First-principles data

When cubic GaMo<sub>4</sub>Se<sub>8</sub> (+1.6% biaxial strain in the (001) plane) is calculated with LDA, the theoretical band gap E<sub>g</sub> is 0.00 eV. When GaInSc<sub>4</sub>N<sub>6</sub> (C2/m, No. 12) (-1.5% biaxial strain in the (001) plane) is calculated with PBE, the theoretical band gap E<sub>g</sub> is 0.96 eV. When Na<sub>3</sub>AsP<sub>2</sub>H<sub>18</sub> (P-3m1, No. 164) (-0.75% biaxial strain in the (10-10) plane) is calculated with HSE06, the theoretical band gap E<sub>g</sub> is 0.91 eV. When GaIn<sub>3</sub> (Cmmm, No. 65) (-4.5% biaxial strain in the (100) plane) is calculated with PBEsol, the theoretical band gap E<sub>g</sub> is 0.00 eV. We ran revPBE on ZnCd<sub>2</sub>S<sub>2</sub>Se (Imm2, No. 44) (-3.6% uniaxial strain along [010]) and found that its theoretical band gap E<sub>g</sub> is 1.19 eV. When VTiC<sub>2</sub> (R-3m, No. 166) (+2% biaxial strain in the (11-20) plane) is calculated with vdW-DF, the theoretical band gap E<sub>g</sub> is 0.00 eV. When Cr<sub>4</sub>TaC<sub>5</sub> (R-3m, No. 166) (spins ferromagnetic) is calculated with BLYP, the theoretical band gap E<sub>g</sub> is 0.00 eV. We ran PBEsol on Sn<sub>2</sub>BaS<sub>3</sub> (Cmcm, No. 63) and found that its theoretical band gap E<sub>g</sub> is 0.00 eV. When wurtzite CdSe (+2% uniaxial strain along [0001]) is calculated with HSE06@PBE, the theoretical band gap E<sub>g</sub> is 1.37 eV. Experiment gives unstrained CdSe (P63mc) a band gap of 1.7 eV (bulk). We ran PBEsol on GeSi<sub>3</sub>O<sub>8</sub> (C2, No. 5) (-1% biaxial strain in the (001) plane) and found that its theoretical band gap E<sub>g</sub> is 4.78 eV. When ZrTiO4 (Cmmm) (+2% uniaxial strain along [100]) is calculated with vdW-DF, the theoretical band gap E<sub>g</sub> is 1.92 eV. When unstrained ZrTiO4 (alloy, Pbcn) is measured, the band gap is 3.65 eV (diffuse reflectance at room temperature). When InGaP<sub>2</sub> (C2/m, No. 12) is calculated with PBEsol, the theoretical band gap E<sub>g</sub> is 0.00 eV. Experimentally, InGaP2 (phase not stated) has a band gap of 1.86 eV (lattice-matched to GaAs; varies with ordering). When GaAl6N7 (R3m) is calculated with PBE, the theoretical band gap E<sub>g</sub> is 2.85 eV. We ran PBE on Rb2PtC2 (P-3m1) and found that its theoretical band gap E<sub>g</sub> is 1.07 eV. We ran GW (G0W0@PBE) on Ge2As2Te5 (P-3m1) and found that its theoretical band gap E<sub>g</sub> is 0.38 eV. We ran LDA on B<sub>4</sub>NPAs<sub>2</sub> (R3m, No. 160) and found that its theoretical band gap E<sub>g</sub> is 0.00 eV. We ran HSE06@PBE on Li<sub>3</sub>PS<sub>4</sub> (I-42m, No. 121) (+1.5% biaxial strain in the (110) plane) and found that its theoretical band gap E<sub>g</sub> is 3.85 eV. We ran LDA on rhombohedral Al<sub>4</sub>C<sub>3</sub> (R-3m, No. 166) (+3% biaxial strain in the (0001) plane) and found that its theoretical band gap E<sub>g</sub> is 1.24 eV. Measurements on unstrained Al4C3 (R-3m) find a band gap of 2.3 eV (single crystal, optical absorption). When Zn3S2Se (P3m1) (+2% biaxial strain in the (0001) plane) is calculated with HSE06@PBE, the theoretical band gap E<sub>g</sub> is 2.56 eV. When Li4PH (I41/a) is calculated with HSE06@PBE, the theoretical band gap E<sub>g</sub> is 1.85 eV. When h-BN (P63/mmc) (+0.5% uniaxial strain along [1-100]) is calculated with GW (G0W0@LDA), the theoretical band gap E<sub>g</sub> is 4.90 eV. Experimentally, unstrained BN (hexagonal, P63/mmc) has a band gap of 6.4 eV (approximate). We ran LDA on gamma-Si<sub>3</sub>N<sub>4</sub> (Fd-3m, No. 227) (at 3 GPa) and found that its theoretical band gap E<sub>g</sub> is 3.30 eV. Measurements on Si3N4 (c (cubic), Fd-3m) at ambient pressure find a band gap of 4.8 eV. We ran PBEsol on Ge<sub>3</sub>Si (C2/m, No. 12) and found that its theoretical band gap E<sub>g</sub> is 0.00 eV. When MnCaSi (P4/nmm, No. 129) (-0.75% uniaxial strain along [001]) is calculated with revPBE, the theoretical band gap E<sub>g</sub> is 0.00 eV.